Computed values

DFT (PBEsol) gives Al6Si5 (R-3c, no. 167) (at 5 GPa) a volume of 18.0 Å³ per atom.
SevenNet-l3i5 (machine-learned potential) predicts that Ag8Ni (I4/mmm, no. 139) has a volume of 17.3 Å³ per atom.
DFT (PBEsol) gives SrZrTeO6 (P312) (at 9 GPa) a volume of 13.5 Å³ per atom.
optB88-vdW gives Sr2NiTaO6 (Fm-3m) (no spin) a volume of 12.2 Å³ per atom.
DFT-LDA gives Ta2MnSe4 (C2/m, no. 12) (parallel magnetic moments) a volume of 18.9 Å³ per atom.
r2SCAN+D3(BJ) predicts that MgAl2HfO6 (P-3m1) has a volume of 11.0 Å³ per atom.
As measured, SrTa4O11 (P6322) has a volume of 13.05 Å³/atom (295 K, diffraction). HSE06 hybrid DFT gives SrTa4O11 (P6_322, no. 182) a volume of 13.1 Å³ per atom.
HSE06 hybrid DFT predicts that K4Co7O16 (P2_1, no. 4) (remark: doubtful: the cell isn't fully relaxed) has a volume of 12.4 Å³ per atom.
PET-MAD-S 1.6+D3(BJ) (machine-learned potential) gives AlSeCl (Pmmn) (at 0.5 GPa) a volume of 21.1 Å³ per atom.
MACE-MPA-0 (machine-learned potential) predicts that Hg2ZnTe3 (I4/mmm, no. 139) has a volume of 28.0 Å³ per atom.
Measurements on Ba2BiSbO6 (R-3) find a volume of 15.66 Å³/atom (diffraction). vdW-DF2 predicts that Ba2BiSbO6 (R-3, no. 148) has a volume of 17.0 Å³ per atom.
DFT (PBEsol) gives ordered Mg0.5Zn0.5La2Ag (R-3m, no. 166) a volume of 26.9 Å³ per atom.